Calculated properties

Crystal, Space group, Case, Method, Remark, Result, experimental value
Rb3TcO4, I-42m, +2% uniaxial strain along [100], r2SCAN, -, V/N 21.1 A^3/atom, -
ZrTi4Ir, C2/m, +2.25% biaxial strain in the (001) plane, r2SCAN, -, electronic density of states near the Fermi level (within about 0.2 eV) 0.967 states/eV per atom; energy relative to the unstrained structure 11.96 meV atom⁻¹; mean in-plane stress σ∥ (positive = tensile) 5.243 GPa, -
Co₂Pt₇, P3̄1m, on the lattice of Rh2Pt7, HSE06, -, electronic density of states near the Fermi level (within about 0.2 eV) 0.459 states/eV per atom; spin polarisation near the Fermi level -24.18 %; highest spin magnetic moment among all atomic sites 2.476 μB, -
TiCo₂Al, P4/mmm, -, PBEsol, -, V/N 11.9 A^3/atom, -
Sc2GaAlN4, I-4, -1.5% uniaxial strain along [110], PBEsol, -, ε(0) 11.6, -
LiLuNiGe, F4̄3m, -, PBEsol, -, directional harmonic mean hole mass ⟨1/mh*⟩⁻¹ 0.301 m_e; Voigt–Reuss–Hill shear modulus 61.45 GPa; isotropic Young's modulus in the Voigt–Reuss–Hill (VRH) scheme 154.2 GPa; elastic stiffness constant C11 172.6 GPa; elastic stiffness constant C12 70.74 GPa, -
Ir₂Ni₂Cu₂AlGa₅, I4mm, at 8 GPa, SCAN+rVV10, -, electronic density of states near the Fermi level (within about 0.4 eV) 0.250 states/eV per atom, -
PdNi₃, Imm2, spins alternating (100) planes, r2SCAN, -, electronic density of states near the Fermi level (within about 0.4 eV) 1.758 states/eV per atom; highest spin magnetic moment among all atomic sites 0.801 μB, -
Pb₂ScBiO₆, R3̄, +0.75% uniaxial strain along [0001], PBEsol, doubtful, directional harmonic mean hole mass ⟨1/mh*⟩⁻¹ 1.634 m_e, -
Cd2PbSiAs4, I-42m, -, PET-MAD-S 1.6 (machine-learned potential), -, Voigt–Reuss–Hill shear modulus 24.74 GPa; isotropic Young's modulus in the Voigt–Reuss–Hill (VRH) scheme 64.75 GPa; elastic stiffness constant C11 76.44 GPa; elastic stiffness constant C12 45.37 GPa; elastic stiffness constant C13 45.82 GPa; elastic stiffness constant C33 80.06 GPa, -
LaSe2, Pma2, -, vdW-DF-cx, -, computed band gap Eg 0.15 eV, "LaSe2 (P21/c): band gap = 1.06 eV (film, optical transmission)"
ErV₂, P6/mmm, -, HSE06, -, V/N 18.0 A^3/atom, -